{"compound": "monoclinic Sc2GeO5", "space_group": "No. 15", "method": "HSE", "theoretical minimum direct energy gap [eV]": 6.21}
{"compound": "hexagonal Cr3Li2SbO8", "space_group": "No. 186", "method": "r²SCAN+U", "theoretical minimum direct energy gap [eV]": 2.53}
{"compound": "tetragonal NdLiCl4", "space_group": "No. 88", "method": "HSE", "remark": "4f levels left out", "theoretical minimum direct energy gap [eV]": 6.00}
{"compound": "LiSrMgSiN3", "space_group": "C2/m", "method": "HSE", "theoretical minimum direct energy gap [eV]": 4.35}
{"compound": "rhombohedral CrDy3O6", "space_group": "No. 148", "method": "HSE", "remark": "4f levels left out", "theoretical minimum direct energy gap [eV]": 5.03, "theoretical Eg^SOC [eV]": 4.79}
{"compound": "1T-hafnium diselenide", "space_group": "No. 164", "method": "r²SCAN", "theoretical minimum direct energy gap [eV]": 1.78, "measured": "smallest direct gap = 2.02 eV (1T, reflectivity)"}
{"compound": "orthorhombic Zn2Na2Si2O7", "space_group": "No. 40", "method": "HSE", "theoretical minimum direct energy gap [eV]": 5.61}
{"compound": "HgZn2Se3", "space_group": "Cc", "method": "HSE", "theoretical minimum direct energy gap [eV]": 1.43, "theoretical Eg^SOC [eV]": 1.30}
{"compound": "ScAl3N4", "space_group": "Cm", "method": "HSE", "theoretical minimum direct energy gap [eV]": 5.09}
{"compound": "1T-zirconium(IV) sulfide", "space_group": "No. 164", "method": "HSE", "theoretical minimum direct energy gap [eV]": 2.45}
{"compound": "tetragonal CdCuAgSiS4", "space_group": "No. 82", "method": "HSE", "theoretical minimum direct energy gap [eV]": 2.12}
{"compound": "monoclinic CuAsO4", "space_group": "No. 15", "method": "r²SCAN", "theoretical minimum direct energy gap [eV]": 1.30}
{"compound": "monoclinic GaAuTeS", "space_group": "No. 9", "method": "HSE", "theoretical minimum direct energy gap [eV]": 2.12}
{"compound": "MgPtAu2O4", "space_group": "P2/m", "method": "HSE", "theoretical minimum direct energy gap [eV]": 1.57, "theoretical Eg^SOC [eV]": 0.83, "volumetric mass density [g/cm3]": 11.03, "energy relative to competing phases [meV per atom]": -10}
{"compound": "rhombohedral In2S3 (indium(III) sulfide)", "space_group": "No. 167", "method": "HSE", "theoretical minimum direct energy gap [eV]": 1.72, "measured": "In2S3 (β, tetragonal, spinel type, I41/amd): smallest direct gap = 2.03 eV"}
{"compound": "Ba2TiSi2O8", "space_group": "P4bm", "method": "HSE", "theoretical minimum direct energy gap [eV]": 5.93, "theoretical Eg^SOC [eV]": 5.85}
{"compound": "chalcopyrite BeSiAs2", "method": "HSE06+D3", "theoretical minimum direct energy gap [eV]": 1.56, "theoretical Eg^SOC [eV]": 1.45, "volumetric mass density [g/cm3]": 4.28, "energy relative to competing phases [meV per atom]": -117}
{"compound": "monoclinic Sn2Be2As3P", "space_group": "No. 5", "method": "HSE", "theoretical minimum direct energy gap [eV]": 1.55}
{"compound": "Na2MgZr(PO4)2(SO4)", "space_group": "Cc", "method": "HSE", "theoretical minimum direct energy gap [eV]": 5.76}
{"compound": "orthorhombic VBiSr2O6", "space_group": "No. 36", "method": "HSE", "theoretical minimum direct energy gap [eV]": 4.19}
{"compound": "Gd2GeO5", "space_group": "P21/c", "method": "HSE", "theoretical minimum direct energy gap [eV]": 5.63, "theoretical Eg^SOC [eV]": 5.62}
{"compound": "tetragonal HfO2 (hafnia)", "space_group": "No. 137", "method": "HSE", "theoretical minimum direct energy gap [eV]": 6.42, "volumetric mass density [g/cm3]": 10.54, "energy relative to competing phases [meV per atom]": 50, "measured": "HfO2 (phase not stated): smallest direct gap = 5.9 eV, density = 10.2 g/cm³"}
{"compound": "rhombohedral Cs2SrC2O6", "space_group": "No. 166", "method": "HSE", "theoretical minimum direct energy gap [eV]": 5.79, "theoretical Eg^SOC [eV]": 5.79, "volumetric mass density [g/cm3]": 3.93, "energy relative to competing phases [meV per atom]": 6}
{"compound": "monoclinic GaHg2AgSe2S2", "space_group": "No. 8", "method": "HSE", "theoretical minimum direct energy gap [eV]": 0.69}
{"compound": "trigonal SnSrTeO6", "space_group": "No. 149", "method": "HSE", "theoretical minimum direct energy gap [eV]": 4.82, "theoretical Eg^SOC [eV]": 4.69, "volumetric mass density [g/cm3]": 5.44, "energy relative to competing phases [meV per atom]": -35}
{"compound": "Ba8Ti3Nb4O24", "space_group": "P-3m1", "method": "r²SCANh", "theoretical minimum direct energy gap [eV]": 3.26, "theoretical Eg^SOC [eV]": 3.25, "volumetric mass density [g/cm3]": 6.24, "energy relative to competing phases [meV per atom]": 9}
{"compound": "rhombohedral WY6O12", "space_group": "No. 148", "method": "HSE", "theoretical minimum direct energy gap [eV]": 4.77, "volumetric mass density [g/cm3]": 5.92, "energy relative to competing phases [meV per atom]": -14, "measured": "WY6O12 (Fm-3m): density = 6000 kg/m³"}
{"compound": "orthorhombic Cu2SrGeSe4", "space_group": "No. 40", "method": "HSEsol", "theoretical minimum direct energy gap [eV]": 1.93, "volumetric mass density [g/cm3]": 5.40, "energy relative to competing phases [meV per atom]": -13, "measured": "density = 5.279 g/cm³ (orthorhombic, single crystal, from X-ray cell)"}
{"compound": "BiScO4", "space_group": "I41md", "method": "HSE", "theoretical minimum direct energy gap [eV]": 1.36, "theoretical Eg^SOC [eV]": 1.39}
{"compound": "tetragonal TaNaN2", "space_group": "No. 122", "method": "HSE", "theoretical minimum direct energy gap [eV]": 3.87}
{"compound": "Ga2GeSe", "space_group": "P-4m2", "method": "HSE", "theoretical minimum direct energy gap [eV]": 0.87}
{"compound": "CdSc2O4", "space_group": "Fd-3m", "method": "HSE", "theoretical minimum direct energy gap [eV]": 4.50, "theoretical Eg^SOC [eV]": 4.49}